ordered CoGa0.2Al0.8 in P4/mmm, No. 123 was studied in DFT (r2SCAN), where its bulk modulus K equals 200 GPa.
Ba2PbMoO6 in C2/m, No. 12 was studied in hybrid DFT (HSE06), where its heat of formation equals -2.3 eV per atom.
Within DFT (PBEsol), Ta4ReWMnFe in Pmm2, No. 25 is found to have a crystallographic density Dx of 16.55 g/cm^3, an avg. NN distance rNN of 2.640 Å, a length of lattice vector a of 3.126 Å, a b of 13.27 Å, a c-axis lattice parameter of 8.740 Å and an average of the 8 shortest interatomic distances from the Fe site of 2.677 Å.
YAlO3 in Pnma, No. 62 was studied in DFT (r2SCAN), where its length of lattice vector a equals 5.322 Å, its b equals 7.376 Å, its c-axis lattice parameter equals 5.180 Å, its crystallographic density Dx equals 5.353 g/cm^3, its avg. NN distance rNN equals 1.972 Å and its distance from oxygen to the closest atom in its first coordination shell equals 1.897 Å. In the lab, YAlO3 (Pnma) shows a = 5.32 Å (powder XRD, on the paper's own axes) and a density of 5.35 g/cm³ (perovskite, from unit-cell volume).
SrLi2Pt in Cmcm, No. 63 was studied in SOGGA, where its density of states within about 0.2 eV of the Fermi energy equals 0.300 states/eV per atom.
Within MS-PBEl, La8Pd2Se2S3O in C2/m, No. 12 is found to have a density of states within about 0.4 eV of the Fermi energy of 0.605 states/eV per atom.
ideal beta-cristobalite SiO2 was studied in DFT (r2SCAN), where its heat of formation equals -3.0 eV per atom. As measured, SiO2 (Fd-3m) has a formation enthalpy of -905.5 kJ/mol (high cristobalite, 298 K).
Nb3Co3Pt2 in Pmm2, No. 25 (at the lattice parameters of Mo3Co3Pt2) was studied in DFT (PBEsol), where its avg. NN distance rNN equals 2.426 Å and its average of the 14 shortest interatomic distances from the Nb site equals 2.786 Å.
Within DFT (r2SCAN), K2SI3Br3 in Fmm2 (+1.6% biaxial strain in the (001) plane) is found to have an E_strain of 0.863 meV atom⁻¹ and an average in-plane stress (tensile positive) of 0.251 GPa.
permingeatite (Cu3SbSe4) was studied in hybrid DFT (HSE06), where its density of states within about 0.2 eV of the Fermi energy equals 0.059 states/eV per atom.
SrCa2Ga4O9 in R32, No. 155 was studied in hybrid DFT (HSE06), where its calculated band gap equals 4.2 eV.
Within PET-OMat-S (machine-learned potential), Co3SiTe4 in I-42m (remark: without LO-TO splitting) is found to have a highest optical phonon frequency at Γ of 300 cm^-1.
Ti4W5 in P-3m1, No. 164 (-1% isotropic strain within the (10-10) plane) was studied in PET-OMAD-S (machine-learned potential), where its E_strain equals 1.932 meV atom⁻¹ and its average in-plane stress (tensile positive) equals -1.979 GPa.
Within rev-vdW-DF2, SnTe in Pnma, No. 62 (remark: doubtful: the gap is so narrow that the bands may be crossed or inverted) is found to have a calculated band gap of 0.0 eV. As measured, SnTe (phase not stated) has a band gap of 0.3 eV (8e+20 carriers per cm³, 4.2 K, p-type, tunnelling).
AgSbSe in Pnma was studied in DFT (PBEsol), where its cell volume per atom equals 28 A^3/atom.
Within DFT (r2SCAN), BaLaNO in R3m is found to have a calculated min. direct gap of 1.232 eV.
TiMoCN in P4/mmm, No. 123 was studied in DFT (r2SCAN), where its crystallographic density Dx equals 7.035 g/cm^3, its avg. NN distance rNN equals 2.143 Å, its length of lattice vector a equals 3.058 Å, its c-axis lattice parameter equals 4.287 Å and its average of the 6 shortest interatomic distances from the Mo site equals 2.156 Å.
SrZrTeO6 in P312, No. 149 was studied in PBE0, where its calculated band gap equals 5.4 eV.
Within hybrid DFT (HSE06), BaLaAgS3 in Cmcm, No. 63 is found to have a calculated band gap of 2.7 eV.
Within DFT (r2SCAN), CuMgAlSe3 in Cm, No. 8 is found to have a CBM effective mass of 0.18 m_e.
Al4B2N4AsP in Cm was studied in DFT (r2SCAN), where its heat of formation equals -0.9 eV per atom.
Lu6PdIn2 in P-62m, No. 189 was studied in mTASK, where its calculated band gap equals 0.0 eV.
Ta3ReS6Se2 in Imm2, No. 44 (-1.5% isotropic strain within the (010) plane) was studied in r2SCAN+D3(BJ), where its density of states within about 0.4 eV of the Fermi energy equals 0.329 states/eV per atom, its E_strain equals 7.425 meV atom⁻¹ and its average in-plane stress (tensile positive) equals -4.098 GPa.
MoCo4Pt in F-43m, No. 216 was studied in EAM (force field), where its cell volume per atom equals 13 A^3/atom.